First-principles data

Calculations on As4 Pd4 Zr3 [I4̄2m] with r2SCAN yield a mass density of 7.438 g/cm^3, a mean NN distance of 2.613 Å, a lattice constant a of 6.102 Å, a c-axis lattice parameter of 11.98 Å and an average nearest-neighbor distance at the 4-coordinate As site of 2.626 Å.
With HSE06, we obtain for Ba2 Bi1 O6 Ta1 [R3̄] (-2% biaxial strain in the (10-10) plane) (remark: doubtful: the cells may differ in a second way, such as a distortion that only some of them made, so their differences needn't come from the stated change) a calculated band gap of 3.3 eV. Measurements on Ba2 Bi1 O6 Ta1 (R-3) find a band gap of 3.2 eV (film, 40 nm, optical absorption).
Calculations on χ-WCo₃ (-3% biaxial strain in the (0001) plane, other dimensions held) with PET-OMat-S (machine-learned potential) (remark: without LO-TO splitting) yield a highest Γ-point phonon frequency of 347 cm^-1.
With r2SCAN+D3(BJ)-ATM, we obtain for Ca1 H8 Sr3 [I4/mmm] an electron effective mass m* of 0.52 m_0.
Calculations on Hf1 Nb1 Pt1 S6 [P3m1] with rVV10 (remark: without LO-TO splitting) yield a highest Γ-point phonon frequency of 351 cm^-1.
Calculations on In2TeSe [R3m] with LDA (remark: doubtful: the gap is so narrow that the bands may be crossed or inverted) yield a calculated direct band gap of 0.131 eV.
Calculations on NiSi (nickel monosilicide) [Pmmn] with BEEF-vdW yield a volume per atom of 12 A^3/atom. Experimentally, NiSi (Pnma) has a volume of 12.15 Å³/atom (diffraction).
Calculations on HfO₂ (hafnium oxide) [P4₂/nmc] (+1.2% biaxial strain in the (100) plane) with HISS yield a calculated direct band gap of 7.181 eV, an energy relative to the unstrained structure of 3.111 meV atom⁻¹ and a mean in-plane stress σ∥ (positive = tensile) of 3.676 GPa. In experiments on unstrained HfO2 (monoclinic, P21/c), the smallest direct gap is 5.61 eV (powder, 300 K, diffuse reflectance).
Calculations on SeO₂ (selenium dioxide) [C2/c] with DD-RSH-CAM yield a calculated band gap of 4.7 eV.
Calculations on Mg3 Se4 Zn1 [Amm2] with optB86b-vdW (remark: doubtful: it includes the strain energy of another functional's geometry) yield an E_f of -1.1 eV atom⁻¹.
Calculations on Cd1 Pb3 S3 Se1 [R3m] with BEEF-vdW yield a volume per atom of 27 A^3/atom.
Calculations on Co1 Fe2 Rh6 Zr3 [C2/m] with PBEsol (remark: not the ground state) yield an average nearest-neighbor distance at the 12-coordinate Rh site of 2.735 Å.
With r2SCAN, we obtain for Au1 La1 O3 [R3̄c] an E_f of -1.8 eV atom⁻¹.
With PBEsol, we obtain for Br3 Fr2 I2 Li3 [C2/m] (remark: without LO-TO splitting) a highest Γ-point phonon frequency of 339 cm^-1.
With PET-OMat-S (machine-learned potential), we obtain for Ag2 Cu1 Sb1 Te4 [I4̄2m] a single-crystal elastic constant C11 of 52.08 GPa, a single-crystal elastic constant C12 of 37.21 GPa, a single-crystal elastic constant C13 of 39.97 GPa, a single-crystal elastic constant C33 of 49.49 GPa and a single-crystal elastic constant C44 of 12.48 GPa.
With PBEsol, we obtain for Au3 Pd1 Ti2 [P4mm] (on the lattice of Zr2PdAu3) a lowest Γ-point phonon frequency excluding acoustic modes (imaginary reported as negative) of 46.71 cm^-1.